Calculated properties

crystal	symmetry	functional	volume [A^3/atom]	measured
Sr2AsI	R-3m	r2SCAN+rVV10	35	-
Sc2Ni6B	Fm-3m	r²SCAN	12	-
Co8Pt3	C2/m	r²SCAN	12	-
TiV3	P4/nmm	revTPSS	14	-
Zr6Ni20P13	P-6	r²SCAN	12	volume 12.54 Å³/atom (diffraction)
Ga2S3	Imm2	r2SCAN+rVV10	21	Ga2S3 (Cc): volume 21.34 Å³/atom (294 K, diffraction)
Zn3SeS2	Cc	r2SCAN+rVV10	20	-
Sr2Ta2O7	Cmcm	r²SCAN	14	Sr2Ta2O7 (Cmc21): volume 13.84 Å³/atom (diffraction)
ordered In0.5Al0.5N	Pna2_1	r²SCAN	13	-
Cu2InGaTe4	I-4	r2SCAN+rVV10	28	-
Ti2Ni	I4/mmm	r²SCAN	14	Ti2Ni (Fd-3m): volume 15.11 Å³/atom (diffraction)
Ti3MoB4	Amm2	r²SCAN	10	-
YFe4B	P6/mmm	r²SCAN	13	-
Zr5Si3H	P6_3/mcm	r²SCAN	17	-
KCuHfS3	Cmcm	r²SCAN	21	-
Sr3ZnSb2O9	P-3m1	r²SCAN	13	-
HfVI6	P-31m	r2SCAN+D4	39	-
TiAl3C3	P6_3/mmc	r²SCAN	11	-
orthorhombic AgF2	-	r²SCAN	14	volume 13.59 Å³/atom (diffraction)
CaFe2O4-type SrIn2O4	-	r²SCAN	13	volume 13.10 Å³/atom (diffraction)
Nd2Zr3O8Cl2	Pbcn	r2SCAN+rVV10	16	-
Zr2Zn	I4/mmm	r²SCAN	20	-
Na3AsS4	I-43m	r²SCAN	22	-
Fe2IrGa	F-43m	r²SCAN	13	-